Simulation summary

Q: What does DFT-PBEsol give for ordered Ta0.25Nb0.75N (space group C2, No. 5) (C2 ordering, 38% unlike pairs)?
A: The mean density of states in a window of roughly ±0.4 eV centred on EF is 0.113 states/eV per atom and the energy per atom referenced to the C2-ordered phase with 50% unlike pairs is -0.033 meV atom⁻¹.

Q: What does r²SCAN+rVV10 give for CaF2 (space group Fm-3m)?
A: The cell volume per atom is 13 A^3/atom.
Experimentally, it has a volume of 13.50 Å³/atom (100 K, diffraction).

Task: estimate the MACE-MPA-0 (machine-learned potential) result for ordered Sc0.6In0.4N (space group C2/m, No. 12) (uniaxial [001] strain of +1%).
Answer: cell volume per atom 12 A^3/atom

Q: What does DFT-PBE give for Sr3FeWO7 (space group I4mm, No. 107) (strained +3.6% in shear between [001] and [110])?
A: The mean nearest-neighbour distance is 2.097 Å, the shortest bond length from O to its first coordination sphere is 1.872 Å and the maximum first-shell O–neighbour separation r_max is 2.044 Å.

Q: What does MACE-MPA-0 (machine-learned potential) give for CuFe2Co2Ni7 (space group P-4m2, No. 115) (strained +2.25% in shear between [110] and [001])?
A: The elastic strain energy is 2.323 meV atom⁻¹ and the shear stress component is 2.956 GPa.

Task: estimate the SevenNet-l3i5 (machine-learned potential) result for HfZrMn2Si2 (space group P-62m) (remark: without LO-TO splitting).
Answer: top zone-centre optical mode 384 cm⁻¹

Q: What does MACE-MPA-0 (machine-learned potential) give for LiRhPtBi (space group F-43m, No. 216)?
A: The cell volume per atom is 17 A^3/atom.

Q: What does PBE+D3(BJ) give for HgPSe3 (space group C2/m, No. 12) (biaxial ε∥ = -1%, (001) plane) (remark: doubtful: the gap is so narrow that the bands may be crossed or inverted)?
A: The computed bandgap energy is 0.1 eV.

Task: estimate the DFT-PBE result for Cs2BaZrS4 (space group P-3m1, No. 164) (at 0.5 GPa).
Answer: change in cell volume -1.969 %

Q: What does SevenNet-l3i5 (machine-learned potential) give for ordered Rb0.5K0.5MgF3 (space group Fm-3m, No. 225)?
A: The bulk modulus is 65 GPa.

Q: What does DFT-r2SCAN give for a two-dimensional crystal of WSe2?
A: The lowest zone-center optical phonon frequency (negative if imaginary) is 173.6 cm⁻¹.

Task: estimate the vdW-DF-C09 result for Ga4Al2P5Sb (space group Cm) (-0.8% biaxial strain in the (010) plane).
Answer: effective mass of electrons 0.20 m0

Task: estimate the PBE0 result for SiSn (space group R3m).
Answer: computed bandgap energy 1.5 eV

Task: estimate the DFT-r2SCAN result for LiBSiO4 (space group I-4, No. 82).
Answer: computed direct gap Eg,dir 7.921 eV

Task: estimate the PET-MAD-S 1.6 (machine-learned potential) result for Zn6SeTe5 (space group Cmmm, No. 65).
Answer: lowest zone-center optical phonon frequency (negative if imaginary) -89.72 cm⁻¹

Task: estimate the AM05 result for ScInAlN3 (space group P3m1, No. 156).
Answer: hole eff. mass (directional harmonic avg.) 0.681 m0

Task: estimate the BLYP result for ordered Sr0.5Ca0.5TiO3 (space group I-42m, No. 121) (remark: doubtful).
Answer: hole eff. mass (directional harmonic avg.) 1.763 m0

Q: What does DFT-PBEsol give for Mo4AlSe8 (space group R3m) (remark: doubtful: it includes the strain energy of another functional's geometry)?
A: The relative energy E_rel (reference: F-43m structure) is -2.95 meV atom⁻¹.

Q: What does DFT-PBEsol give for Mn2Ni4ZnGe (space group C2/m, No. 12) (uniaxial [001] strain of +1.2%)?
A: The net magnetization is 1.0 Bohr magnetons per atom.

Task: estimate the DFT-PBE result for ordered Hf0.25Zr0.5Ti0.25O2 (space group P-4m2, No. 115).
Answer: effective mass of electrons 1.29 m0

Task: estimate the BLYP+D3 result for ordered Cd0.25Hg0.75Se0.5Te0.5 (space group Pm, No. 6) (remark: doubtful: it includes the strain energy of another functional's geometry).
Answer: heat of formation -0.3 eV per atom

Q: What does PET-OMat-S+D3(BJ) (machine-learned potential) give for VOF3 (space group P21/c, No. 14) (biaxial ε∥ = +0.75%, (010) plane)?
A: The cell volume per atom is 14 A^3/atom.
In the lab, unstrained VOF3 (P21/c) shows a volume of 13.02 Å³/atom (183 K, diffraction).

Q: What does PET-MAD-S 1.6 (machine-learned potential) give for ordered Mg0.5Zn0.5F2 (space group Cmmm, No. 65) (uniaxial [010] strain of +1.6%)?
A: The cell volume per atom is 11 A^3/atom.

Task: estimate the SevenNet-0 (machine-learned potential) result for Si4GeC3 (space group P-43m, No. 215) (biaxial ε∥ = -3%, (110) plane).
Answer: elastic strain energy 17.07 meV atom⁻¹ and mean in-plane stress (negative in compression) -7.245 GPa

Q: What does PBE+U give for Ca2FeNi3O8 (space group Pc)?
A: The heat of formation is -1.8 eV per atom.

Q: What does DFT-PBEsol give for SrLaFe2O6 (space group P4/mmm, No. 123) (uniaxial [001] strain of +2%)?
A: The a is 3.782 Å, the lattice parameter c is 7.773 Å, the ρ_calc is 6.484 g/cm^3, the mean nearest-neighbour distance is 2.059 Å, the shortest bond length from La to its first coordination sphere is 2.659 Å and the maximum first-shell La–neighbour separation r_max is 2.675 Å.

Q: What does DFT-PBE give for simple cubic Bi?
A: The bulk modulus is 46 GPa.
Experimentally, Bi (R-3m) has a bulk modulus of 31.3 GPa (293 K).

Task: estimate the MACE-MPA-0 (machine-learned potential) result for Ru2Co2NiSi10 (space group Cm, No. 8).
Answer: shear modulus (VRH average) 48.28 GPa and E_VRH 132.1 GPa

Q: What does DFT (LDA) give for TaMo3S4Se4 (space group P3m1)?
A: The mean density of states in a window of roughly ±0.4 eV centred on EF is 0.212 states/eV per atom.

Task: estimate the bond-order (force field) result for CdZnTe2 (space group Pmm2) (+1% biaxial strain in the (001) plane).
Answer: cell volume per atom 31 A^3/atom

Task: estimate the rVV10 result for a two-dimensional crystal of ReW2S3Se3.
Answer: mean density of states in a window of roughly ±0.2 eV centred on EF 0.709 states/eV per atom

Q: What does DFT-r2SCAN give for Na2Fe2Nb4O13 (space group C2/m, No. 12)?
A: The maximum local spin moment is 3.670 μB.